DFT results

KLaIn2I5Cl (P1) by hybrid DFT (HSE06) => volume 47.9 Å³/atom
KLi2SbS4 (I-42m, no. 121) by DFT-PBEsol => mean electron mass 0.63 m_e
LuInC3N6 (R3c, no. 161) by DFT-PBEsol => longitudinal speed of sound in a polycrystal 5.236 km/s, transverse speed of sound in a polycrystal 2.536 km/s, elastic Debye temperature 346.8 K
Ag2Pt5Cu (I4/mmm, no. 139) by PET-OMAD-S (machine-learned potential) => bulk modulus 208 GPa
La2InGe (P4/mmm, no. 123) by DFT-PBEsol => elastic constant C13 42.36 GPa, elastic constant C33 85.19 GPa, elastic constant C44 30.44 GPa, Drude plasma energy (mean over directions) 3.837 eV, Drude plasma energy (in the basal plane) 3.647 eV, Drude plasma energy (along c) 4.193 eV
Ge2N2O (Cmc21, no. 36) by DFT-PBEsol => static permittivity 7.6
BaLaPt2Zn2 (P-3m1, no. 164) by BLYP (remark: doubtful) => density of states within about 0.2 eV of the Fermi level 0.650 states/eV per atom
CaCu2C2 (Fddd, no. 70) by hybrid DFT (HSE06) => density of states within about 0.2 eV of the Fermi level 0.380 states/eV per atom
Hf2SnS2Se4 (P3m1, no. 156), [11-20] axis strained uniaxially by +1% by r²SCAN+D3(BJ) => lattice constant a 3.733 Å, lattice constant c 18.31 Å, density 6.394 g/cm³, mean distance to the nearest neighbour 2.622 Å, shortest distance from Se to its first shell of neighbours 2.659 Å, longest distance from Se to its first shell of neighbours 2.689 Å
TlAgS (P-6m2, no. 187) by hybrid DFT (HSE06) => calculated band gap 0.46 eV
Se4O9 (R-3) by r²SCAN+D3(BJ) => hole mass (harmonic mean over directions) 4.399 m_e, highest zone-centre vibration of the computed cell 854.5 cm⁻¹
ruthenium tribromide (C2/m, no. 12) by DFT (LDA) => largest spin moment on one atom 0.735 μB; vs experiment: RuBr3 (BiI3-type honeycomb, R-3): ordered moment = 0.74 μB (for Ru, 3 K, neutron powder diffraction)
CaCu5-type SrPt5, -1.2% biaxial strain parallel to (10-10) by DFT-PBEsol => lowest optical phonon at the zone centre (negative if imaginary) 66.85 cm⁻¹
V3Ta5 (P4/mmm, no. 123) by PET-OMat-S (machine-learned potential) => lowest optical phonon at the zone centre (negative if imaginary) 29.83 cm⁻¹
PtCuTe4 (P2/m, no. 10) by hybrid DFT (HSE06) => calculated band gap 0.00 eV
wurtzite MgSe (P63mc) by PBEsol+D4 => lowest optical phonon at the zone centre (negative if imaginary) 52.45 cm⁻¹, mean electronic relative permittivity 4.755, long-wavelength refractive index (mean over directions) 2.180, birefringence (extraordinary less ordinary index) 0.031; vs experiment: MgSe (rock salt, Fm-3m): electronic permittivity = 5.9, refractive index = 2.44 (at 589 nm)